When La2S3 (Pnma) is measured, the volume is 25.78 Å³/atom (diffraction). Within r²SCAN, La2S3 (dilanthanum trisulfide) (C2/m, #12) is found to have a volume per atom of 31.8 Å³/atom.
Within HISS, a (11-20)-oriented surface of RbBiF6 (rubidium hexafluorobismuthate) (R-3, #148) (15.7 Å thick film) (remark: doubtful: it includes the strain energy of another functional's geometry) is found to have a specific surface energy of 0.07 J/m^2.
Within MS1, RbNaHgF6 (P312, #149) (remark: doubtful: the average over energy may be far from the value at the Fermi level itself, and can even change the other way) is found to have a density of electronic states g(E) within roughly 0.4 eV on either side of the Fermi level of 0.623 states/eV per atom.
Within SevenNet-l3i5 (machine-learned potential), Pt6Ni5P (Immm, #71) is found to have a ΔEf of -0.12 eV/atom.